Crystal & Symmetry & System & experiment & Method & Remark & Result \\
\hline
ferroelectric sodium nitrite & - & - & optical gap = 3.14 eV (293 K) & DFT-r2SCAN & - & calculated energy gap 2.86 eV \\
BaSrZn2SiGa & P3m1, No. 156 & - & - & PET-MAD-S 1.6 (machine-learned potential) & - & B0 46 GPa \\
Nb2Mn & I4/mcm, No. 140 & - & - & HISS & - & electronic DOS in a window of about ±0.2 eV centered on the Fermi energy 0.588 states/eV per atom; electron spin polarization in an energy window around EF 20.56 %; largest on-site spin moment 3.691 μB \\
BeZn3SeTe2S & Pmm2 & - & - & r2SCAN+D3(BJ) & - & average ε∞ 6.729; n_avg (long-wavelength limit, mean over directions) 2.594 \\
MnMoF6 & R-3, No. 148 & - & - & PET-OMat-S (machine-learned potential) & - & B0 14 GPa \\
WGa2 & R-3m, No. 166 & - & - & DFT-PBEsol & - & elastic stiffness constant C33 196.0 GPa; elastic stiffness constant C44 93.40 GPa; Poisson's ratio (Voigt–Reuss–Hill average) 0.359; isotropic aggregate VP 4.396 km s⁻¹; transverse sound velocity vt of the polycrystalline aggregate 2.063 km s⁻¹; Debye temperature (elastic) 272.4 K \\
Mg3HgTe4 & R3m, No. 160 & - & - & r2SCAN+rVV10 & - & calculated minimum direct band gap 1.054 eV \\
CaHg4S3Te2 & R3m, No. 160 & - & - & PET-MAD-S 1.6 (machine-learned potential) & - & modulus of rigidity (Hill average) 7.46 GPa; Hill-averaged Young's modulus 21.09 GPa; elastic stiffness constant C11 57.30 GPa; elastic stiffness constant C12 32.33 GPa; elastic stiffness constant C13 27.48 GPa; elastic stiffness constant C33 77.05 GPa \\
LaYSeTe & R3m & - & - & DFT-r2SCAN & - & mean atomic volume 28.9 Å³/atom \\
InBiO4 & P2/c, No. 13 & ε_biax = +3% in the (001) plane & - & PET-OMAD-S (machine-learned potential) & without LO-TO splitting & top zone-centre optical mode 608 cm⁻¹ \\
MnP-type PtGe & Pnma & +0.75% biaxial strain in the (100) plane & unstrained PtGe (Pnma): band gap = 0 eV (a metal, no gap) & DFT-PBEsol & - & calculated energy gap 0.00 eV \\
Tl2MoO2S2 & C2/c, No. 15 & - & - & HSE12s & - & calculated minimum direct band gap 3.020 eV; hole effective mass (harmonic mean over directions) 0.938 m0; modulus of rigidity (Hill average) 3.45 GPa; Hill-averaged Young's modulus 9.28 GPa; Poisson's ratio (Voigt–Reuss–Hill average) 0.346; isotropic aggregate VP 1.629 km s⁻¹ \\
WNi2Al3 & P4/mmm & - & - & DFT-HSE06 & - & electronic DOS in a window of about ±0.2 eV centered on the Fermi energy 0.251 states/eV per atom \\
Na2LaScSeS3 & Pm, No. 6 & - & - & r2SCAN50 & - & calculated energy gap 5.32 eV \\
CdZn2Te3 & Cc, No. 9 & ε_biax = +0.75% in the (001) plane & - & DFT-PBEsol & - & lowest zone-centre optic mode frequency (negative when imaginary) 35.40 cm⁻¹ \\
Ga2Te5 (digallium pentatelluride) & I4/m, No. 87 & sheared by +2.4% between the [001] and [110] axes & - & DFT-r2SCAN & without LO-TO splitting & top zone-centre optical mode 233 cm⁻¹ \\
Cr4N & Cmmm, No. 65 & - & - & DFT-r2SCAN & without LO-TO splitting & top zone-centre optical mode 623 cm⁻¹ \\
In2GaAsSb2 & P3m1 & +0.75% biaxial strain in the (0001) plane & - & SevenNet-0+D3(BJ) (machine-learned potential) & - & energy relative to the unstrained structure 0.647 meV/atom; mean in-plane stress σ∥ (positive = tensile) 0.455 GPa \\
Sc2AlGaN4 & R3m, No. 160 & - & - & r2SCAN+D3(BJ) & - & heat of formation -1.52 eV/atom \\
Mg5SSe4 & Immm, No. 71 & - & - & r2SCAN-L & doubtful & me* 0.32 m0 \\
MgZnO2 & R3m, No. 160 & external pressure of 2 GPa & Mg0.5Zn0.5O (alloy): band gap = 4.5 eV (film) & DFT-HSE06 & - & calculated energy gap 3.30 eV \\
MgSnN2 (magnesium tin nitride) & I-42d, No. 122 & - & - & PET-MAD-S 1.6 (machine-learned potential) & without LO-TO splitting & top zone-centre optical mode 649 cm⁻¹ \\
K4BrCl3 & Imm2 & - & - & DFT-HSE06 & - & calculated energy gap 5.69 eV \\
TlHSe & I4mm, No. 107 & - & - & vdW-DF2 & - & me* 0.66 m0 \\